Calculated properties

Formula & Symmetry & System & Theory & Result & measured \\
\hline
SrRhPt2Si2 & Cmmm & - & r2SCAN meta-GGA & mean atomic volume 17 Å³ per atom & - \\
SrIBr & Pnma & - & HSE06+D3 & ΔH_f -2.2 eV per atom & - \\
KBa2Cu3As3 & P-62m & - & r²SCAN+rVV10 & magnetic moment per atom 0.0 μ_B/atom & - \\
Ca2NiUO6 & R3 & - & r²SCAN+U & mean atomic volume 13 Å³ per atom & - \\
FeWCl6 & Cc & - & r²SCAN+rVV10 & mean atomic volume 22 Å³ per atom & - \\
TlCl & R-3 & - & HSE06+D3 & magnetic moment per atom 0.0 μ_B/atom & - \\
Sc2C & P6_3mc & - & r²SCAN+rVV10 & magnetic moment per atom 0.0 μ_B/atom & - \\
BeAl2S4 & Pnma & - & r²SCANh & computed min. direct gap 2.78 eV; mass per unit volume 2.52 g/cc & - \\
Ba3Lu4O9 & C2/m & - & HSE06 hybrid DFT & computed min. direct gap 4.35 eV; mass per unit volume 8.20 g/cc; energy relative to competing phases 92 meV atom⁻¹ & Ba3Lu4O9 (R3): band gap 5.64 eV (powder, diffuse reflectance) \\
SrRu2O6 & P-31m & - & r²SCAN+rVV10 & computed min. direct gap 1.18 eV & band gap 0.4 eV (single crystal, 10 K, Ru L3 RIXS) \\
PbCO3 & P2_12_12_1 & - & r2SCAN meta-GGA & mean atomic volume 16 Å³ per atom & PbCO3 (Pnma): volume 13.50 Å³/atom (diffraction) \\
KNa4BiO5 & C2/m & - & HSE06 hybrid DFT & computed band gap 2.3 eV & - \\
TlOCl & Pmmn & - & r2SCAN meta-GGA & VB-edge O(p) orbital fraction 82 % & - \\
SrTi2O4 & Cmcm & - & r2SCAN meta-GGA & maximum local magnetic moment 0.17 Bohr magnetons; saturation magnetisation μ_0M_s 0.00 T; energy by which FM order is favored over the best competing order -13.6 meV per magnetic atom & - \\
Ca2ThTe4 & C2/m & - & r²SCAN+rVV10 & ΔH_f -1.6 eV per atom & - \\
K3CoS3 & C2/m & - & DFT (PBE) & magnetic moment per atom 0.0 μ_B/atom & - \\
Ce2Ni7Al3 & Cmmm & - & r2SCAN meta-GGA & magnetic moment per atom 0.0 μ_B/atom & - \\
IrSbP & P2_1/c & start: r²SCAN & G0W0 from r²SCAN & min. E_g^dir (G0W0, r2SCAN start) 1.49 eV; E_g,dir − E_g (G0W0 on r2SCAN) 0.01 eV & - \\
WB & P2_13 & - & DFT (PBE) & magnetic moment per atom 0.0 μ_B/atom & - \\
Co6Zn & R-3 & transition: Curie & LDA force theorem, mean field & MFA Curie temperature from force-theorem J_ij 1132 K & - \\
TaNi4Ir4Si & P-4m2 & - & the learned potential PET-OMATPES, at its own relaxed structure and not DFT's & equilibrium volume predicted by a machine-learned interatomic potential 12.67 Å³ per atom; MLFF-predicted E_form after MLFF relaxation -0.406 eV per atom; ΔE_MLIP vs. competing phases (all phases MLIP-relaxed) 72 meV atom⁻¹ & - \\
LaSCl & P2_1/c & - & DFT (PBE) & computed band gap 2.8 eV & - \\
rock-salt BaTe & - & - & DFT (PBE) & mass per unit volume 4.99 g/cc; E_coh 3.97 eV per atom & density 5.13 g/cm³ (298 K), cohesive energy 707 kJ/mol, or 3.66 eV per atom (heats of formation) \\
NiSiP2 & P-4m2 & - & HSE06 with spin-orbit coupling & computed band gap 0.0 eV & - \\